Computed values

When ordered Ge0.25Si0.75O2 (Fmm2) is calculated with HSE06@PBE, the computed band gap is 6.65 eV.

When ordered Mg0.75Zn0.25Te (Cmmm) (+3% uniaxial strain along [001]) is calculated with DFT-r2SCAN, the computed band gap is 0.54 eV.

When NbBr4 (C2/m) (+4.5% biaxial strain in the (100) plane, other dimensions held) is calculated with r2SCAN+rVV10, the computed band gap is 1.02 eV.

We ran GW (G₀W₀@PBE) on CsMgF3 (Pm-3m) and found that its computed band gap is 10.50 eV.

We ran RPBE on MoIr (Pm-3m) and found that its computed band gap is 0.00 eV. As measured, MoIr (Pmma) has a band gap of 0 eV (a metal, no gap).

We ran PBE+D3(BJ) on MgZnO2 (Pmma) (+1% biaxial strain in the (100) plane) and found that its computed band gap is 1.47 eV. As measured, Mg0.5Zn0.5O (alloy) has a band gap of 4.5 eV (film, metastable solid solution).

We ran GW (G₀W₀@PBE) on cubic SrF2 (Fm-3m) (+2.4% biaxial strain in the (110) plane) and found that its computed band gap is 10.04 eV.

We ran DFT (LDA) on Cd6S5Se (P3m1) and found that its computed band gap is 0.56 eV.

When SnO (Pmn21) (-3% biaxial strain in the (010) plane) is calculated with GW (G₀W₀@PBE), the computed band gap is 2.05 eV. In experiments on unstrained SnO (P4/nmm), the band gap is 0.7 eV.

When a 2D slab of ordered Ta0.5Nb0.5SeSI2 (+1.5% uniaxial strain in its plane, at right angles to a shortest lattice vector) is calculated with DFT-PBE, the computed band gap is 1.42 eV.

We ran PBE+D3(BJ) on HfPtS4 (P2/m) (+3% uniaxial strain along [100], other dimensions held) and found that its computed band gap is 0.71 eV.

We ran DFT-PBEsol on HfSnO4 (Cmmm) (+1.6% biaxial strain in the (010) plane) and found that its computed band gap is 2.00 eV.

We ran HSE06@PBE on Cd3ZnTe2Se2 (Amm2) (-3.6% uniaxial strain along [001], other dimensions held) and found that its computed band gap is 1.31 eV.

We ran PW91 on LaYAlScO6 (R3) and found that its computed band gap is 4.18 eV.

We ran DFT (LDA) on PbSiGe2 (Pmm2) (on the lattice of SnSiGe2) and found that its computed band gap is 0.00 eV.

When Bi2OS2 (P4/nmm) is calculated with PBEsol+D3, the computed band gap is 0.79 eV. Experimentally, it has an optical gap of 0.99 eV (from a Tauc plot that assumes a direct transition, at an unstated temperature, by diffuse reflectance, on a powder).